Computed values

compound & space group & case & experimental value & functional & remark & formation energy [eV/atom] \\
\hline
Cs$_2$Cd$_2$I$_5$Br & I4/mmm, no. 139 & - & - & MACE-MPA-0 (machine-learned potential) & - & -1.1 \\
Fe-Co-Ni compound Fe$_3$Co$_2$Ni$_3$ & P$\bar{4}$m2, no. 115 & - & - & DFT (PBEsol) & - & 0.0 \\
ordered Mo$_{0.5}$W$_{0.5}$O$_3$ & P4mm, no. 99 & - & - & DFT (PBEsol) & - & -2.1 \\
Ru3Al2Si & P-3m1 & - & - & PW91 & - & -0.7 \\
CrVO3 & R3c & - & - & r²SCAN+rVV10 & not the ground state & -2.6 \\
Pb$_2$Si$_4$C$_5$Ge & Cm, no. 8 & - & - & RPBE & doubtful: it includes the strain energy of another functional's geometry & 0.5 \\
Mg$_2$Cd$_2$HgTeSe$_4$ & C2, no. 5 & - & - & vdW-DF-cx & doubtful: it includes the strain energy of another functional's geometry & -0.7 \\
W2Re2S4TeSe3 & Pm & - & - & PET-OMat-S (machine-learned potential) & doubtful: it includes the strain energy of another functional's geometry & -0.4 \\
TiGeSi & C2/c, no. 15 & - & - & DFT (PBE) & doubtful: it includes the strain energy of another functional's geometry & -0.5 \\
Rh$_3$Si$_2$ (rhodium silicide) & P$\bar{3}$m1, no. 164 & - & - & MACE-MPA-0 (machine-learned potential) & - & -0.8 \\
Y$_6$GaBCPb & P4mm, no. 99 & - & - & DFT (PBE) & doubtful: it includes the strain energy of another functional's geometry & -0.5 \\
ordered PtGe$_{0.5}$Si$_{0.5}$ & P2$_1$/m, no. 11 & - & - & DFT (PBEsol) & - & -0.6 \\
LaY & R-3m & - & - & PET-OMat-S (machine-learned potential) & - & 0.0 \\
ZrAs$_2$ (zirconium arsenide) & Pnma, no. 62 & - & - & DFT-LDA & doubtful: it includes the strain energy of another functional's geometry & -0.9 \\
ordered AgI$_{0.25}$Br$_{0.75}$ & Pm$\bar{3}$m, no. 221 & - & - & vdW-DF2 & - & -0.6 \\
TiHfCN & P4/mmm, no. 123 & - & - & PET-OMat-S (machine-learned potential) & - & -1.4 \\
monoclinic LaScTa2O8 & Cm & - & - & DFT (PBEsol) & - & -3.2 \\
Sb$_2$Ge$_2$Se$_5$ & P$\bar{3}$m1, no. 164 & - & - & PBE+rVV10L & - & -0.3 \\
D024 HfPd$_3$ & P6$_3$/mmc, no. 194 & - & formation enthalpy = -354 kJ/mol (powder, direct synthesis calorimetry) & DFT (PBE) & - & -0.9 \\
In$_3$GaSe$_3$S & Cm, no. 8 & free-standing 2D crystal, 1 layer & - & DFT-LDA & doubtful: it includes the strain energy of another functional's geometry & -0.5 \\
K$_5$Ba$_2$Sb$_3$ (potassium barium antimonide) & I4/mmm, no. 139 & - & - & r²SCAN+D3(BJ)-ATM & doubtful: it includes the strain energy of another functional's geometry & -0.8 \\
TiGe$_2$O$_6$ & C2, no. 5 & - & - & DFT-LDA & doubtful: it includes the strain energy of another functional's geometry & -2.3 \\
Pt-Au-Sn compound PtAuSn$_8$ & C222, no. 21 & - & - & PET-MAD-S 1.6 (machine-learned potential) & - & -0.1 \\
hexagonal perovskite RbNiCl$_3$ & - & - & - & MACE-MPA-0+D3(BJ) (machine-learned potential) & - & -1.4 \\
LiGaTaS$_4$ (lithium gallium tantalum sulfide) & Imma, no. 74 & - & - & DFT (PBE) & doubtful: it includes the strain energy of another functional's geometry & -0.9 \\
ordered In$_{0.4}$Al$_{0.6}$Sb & R3m, no. 160 & - & - & DFT-LDA & doubtful: it includes the strain energy of another functional's geometry & -0.1 \\
Sn3GeS4Se4 & P3m1 & sheet, 1 layer & - & PBE+D3(BJ) & - & -0.3 \\
In4GaTe5 & R-3m & - & - & DFT (PBE) & - & -0.3 \\
TiMo$_5$Co$_4$Si$_6$ (titanium molybdenum cobalt silicide) & Amm2, no. 38 & - & - & r2SCAN meta-GGA & - & -0.4 \\
Pb$_2$ZrNbO$_6$ (lead zirconium niobium oxide) & Fm$\bar{3}$m, no. 225 & - & - & MS2 & doubtful: it includes the strain energy of another functional's geometry & -2.2 \\
Li$_4$Zn$_4$AsP$_3$ & P$\bar{4}$3m, no. 215 & - & - & SCAN & - & -0.6 \\
HfTa$_3$O$_8$ (hafnium tantalum oxide) & Pmmm, no. 47 & - & - & DFT (PBEsol) & - & -2.8 \\